cubic KNbO3 by revTPSS -> lattice constant a 4.011 Å; vs experiment: a = 4.023 Å (cubic)
YAu3 (Pmmn) by r²SCAN0 -> volume 19.8 Å³ per atom
karrooite (MgTi2O5) (Cmcm) by LAK -> elastic constant C33 266 GPa, elastic constant C44 80.1 GPa, elastic constant C66 57.1 GPa
skutterudite CoAs3 (Im-3) by PET-OMAD, Reuss's bound at 300 K, on a structure that the potential relaxed and DFT didn't -> bulk modulus 116 GPa; vs experiment: bulk modulus = 101 GPa (skutterudite)
fluorite-type LaH2 (Fm-3m) by HSE06+D3 -> formation energy -0.77 eV per atom; vs experiment: formation enthalpy = -48.3 kcal/mol (298 K)
NdB4 (P4/mbm, tetragonal) by LAK -> formation energy -0.58 eV per atom; vs experiment: formation enthalpy = -266 kJ/mol (give or take 0.016, at 298 K)
C54 TiSi2 (Fddd, orthorhombic) by r²SCAN+D4 -> volume 13.8 Å³ per atom; vs experiment: volume = 14.14 Å³/atom (diffraction)
cubic Laves phase GdPt2 by optB88-vdW -> formation energy -1.13 eV per atom; vs experiment: formation enthalpy = -299.9 kJ/mol (powder, direct synthesis calorimetry)
double perovskite Sr2YTaO6 by PBE0 -> formation energy -3.31 eV per atom
BiCuOSe (P4/nmm, tetragonal) by HSE06 hybrid DFT -> Debye temperature 264 K; vs experiment: Debye temperature = 243 K (from elastic constants)
Pb2V2O5(SeO3)2 (P-1, triclinic) by revPBE -> lattice constant a 7.156 Å, lattice constant b 7.435 Å, lattice constant c 10.442 Å, cell angle α 98.50 degrees, cell angle β 93.72 degrees, cell angle γ 95.78 degrees
Ca2Ge (Pnma) by r2SCAN meta-GGA -> lattice constant a 7.654 Å, lattice constant b 4.832 Å, lattice constant c 9.015 Å; vs experiment: a = 7.734, b = 4.834, c = 9.069 Å (diffraction, on the paper's own axes)
Mn3Al2Si3O12 garnet by LAK -> spin moment of Mn 4.35 μB
cubic KCoF3 by vdW-DF2 (remark: without LO-TO splitting) -> highest zone-center phonon 393 cm⁻¹; vs experiment: highest zone-centre phonon = 422.9 cm⁻¹ (infrared reflectivity fit)
IrSe2 (Pnma) by revPBE -> formation energy -0.26 eV per atom
Sc3CrO6 (R-3, rhombohedral) by GGA-PBEsol (remark: in its own antiferromagnetic order) -> magnetic moment 0.00 μB per atom